DFT results

## CsRbLa2O4 (space group P-6m2), neutral Rb-on-Cs antisite, 32-atom cell, from the pure elements
DFT (PBEsol) results
formation energy E_f: 0.0 eV

## xieite (iron(II) chromite), Vac_Fe^{0}, supercell of 42 atoms
HSE06 hybrid DFT results
calculated width of the largest electronic gap close to E_F: 1.134 eV
calculated E_gap (HOMO-LUMO): 0.973 eV
net μ_spin per cell: 2 μB
highest spin magnetic moment among all atomic sites: 4.016 μB
measured: undoped FeCr2O4 (Fddd): band gap = 2.5 eV (single crystal, 10 K, optical conductivity onset from reflectivity)